DFT results

According to EAM (force field), Co1 Cu1 Pt2 (P4/mmm) has a V/N of 12.9 Å³/atom. According to DFT-LDA, Al2 Cu1 (I4/mmm) has a V/N of 13.8 Å³/atom. When Al2 Cu1 (I4/mcm) is measured, the volume is 14.96 Å³/atom (diffraction). At the r2SCAN meta-GGA level, Al3 Co2 (P-3m1) shows a V/N of 13.3 Å³/atom. According to HISS, CuAu-I-type PtMn (+0.75% strain applied along the [100] axis) has a V/N of 15.4 Å³/atom. As measured, unstrained PtMn (P4/mmm) has a volume of 14.66 Å³/atom (diffraction). According to rev-vdW-DF2, ZrTeS4 (P2/m) has a V/N of 23.6 Å³/atom. At the DFT (PBEsol) level, Bi2 Cl1 La1 O4 (P4/mmm) (biaxially strained by -0.5% in the (001) plane) shows a V/N of 17.3 Å³/atom. According to MEAM (force field), FeCo7 (Pmmm) has a V/N of 11.2 Å³/atom. According to DFT (PBEsol), phi-AgIn2 (I4/mcm) (+1% uniaxial strain along [110]) has a V/N of 21.8 Å³/atom. When unstrained AgIn2 (I4/mcm) is measured, the volume is 22.17 Å³/atom (diffraction). According to rVV10, C17H15NO4 (P1) has a V/N of 9.2 Å³/atom. Measurements on it find a volume of 10.02 Å³/atom (293 K, diffraction). At the DFT (PBEsol) level, CuScSeTe (R3m) shows a V/N of 26.2 Å³/atom. According to HSE03, Mo3 Ti1 (Immm) has a V/N of 15.4 Å³/atom. At the DFT (PBEsol) level, Sc8AsPBi6 (Immm) shows a V/N of 24.3 Å³/atom. According to r2SCAN meta-GGA, Au3 La1 O4 (Pm-3n) has a V/N of 14.7 Å³/atom. According to rVV10, C5 Fe1 O5 (C2/c) (P = 1.5 GPa) has a V/N of 13.8 Å³/atom. When C5 Fe1 O5 (C2/c) at ambient pressure is measured, the volume is 16.01 Å³/atom (diffraction). According to PET-OMat-S (machine-learned potential), Co2 Sn4 Zn1 (R-3m) has a V/N of 19.7 Å³/atom. According to r2SCAN meta-GGA, Hf4CN (I-4m2) has a V/N of 15.9 Å³/atom.